Compound, Symmetry, System, Theory, Result, expt.
calcite-type magnesium carbonate, -, -, vdW-DF2, orientation-averaged shear modulus G 64.5 GPa; polycrystalline Young's modulus E 160 GPa; ν (polycrystalline) 0.244; C11 241 GPa; C12 67.6 GPa; C13 52.1 GPa, "shear modulus 68 GPa (Voigt-Reuss-Hill average of ultrasonic constants), Young's modulus 169.7 GPa (magnesite), Poisson's ratio 0.247 (magnesite), C11 259 GPa (magnesite, 298 K), C12 76 GPa (Brillouin scattering), C13 58.8 GPa (ultrasonic)"
Lu2O3, Ia-3, -, "PBEsol, Reuss's bound at 300 K, on the crystal relaxed again in that", bulk modulus B 155 GPa, "bulk modulus 161 GPa (powder, sonic resonance)"
Sr2InNbO6, No. 14, -, r2SCAN+rVV10, static relative permittivity 23.6, "Sr2InNbO6 (phase not stated): static permittivity 26 (ceramic, microwave frequency)"
thallium selenide iodide, No. 128, on the r2SCAN+rVV10 structure, G0W0@PBE, computed direct band gap 2.29 eV, "band gap 1.86 eV (tetragonal, direct)"